First-principles data

## ordered YIn0.5Ga0.5O3 [P-6m2, no. 187]
SevenNet-0+D3(BJ) (machine-learned potential) results
formation energy per atom: -2.74 eV atom⁻¹

## PtNi4 [R-3m], +1% biaxial strain in the (0001) plane
DFT-PBE results
lattice parameter along the a axis: 2.640 Å
c lattice constant: 30.63 Å
crystallographic density Dx: 11.58 g/cm³
avg. NN distance rNN: 2.502 Å
smallest first-neighbour distance of platinum: 2.640 Å
longest Pt–X distance (X = first-shell neighbor): 2.663 Å

## AuNi3In4 [P3m1, no. 156]
DFT-PBEsol results
calculated electronic band gap: 0.00 eV

## LaScO3 [P3m1, no. 156]
GW (G0W0@PBE) results
calculated electronic band gap: 5.37 eV
measured: LaScO3 (Pnma): band gap 6.0 eV (onset of optical conductivity)

## CdPbS2 [Pmmn, no. 59]
HSE06@PBE results
calculated smallest direct gap: 2.075 eV

## TiSnS2Se2, sheet, +0.5% biaxial strain in its plane
DFT-PBE results
work function: 5.80 eV

## ZrO2 [I4/m, no. 87]
PBE0@PBE results
calculated electronic band gap: 6.55 eV
measured: ZrO2 (phase not stated): band gap 5.8 eV (gate oxide)

## PbVCSn [P3m1, no. 156]
DFT (LDA) results
formation energy per atom: 0.83 eV atom⁻¹

## HfSe2 [P6_3mc, no. 186]
PBE+D3(BJ) results
elastic modulus C33: 42.70 GPa
elastic modulus C44: 8.48 GPa
Poisson's ratio (Voigt–Reuss–Hill average): 0.245

## HfV2O6 [C2, no. 5]
DFT-PBEsol results
density of states within about 0.2 eV of the Fermi energy: 0.249 states/eV per atom
spin polarization around the Fermi energy: 86.55 %
largest atomic spin magnetic moment: 0.925 Bohr magnetons

## CdHgSeTe [R3m]
DFT-r2SCAN results
volume per atom: 32.2 Å³ per atom

## SnCl4 [P2/c]
PBE0 results
calculated smallest direct gap: 4.395 eV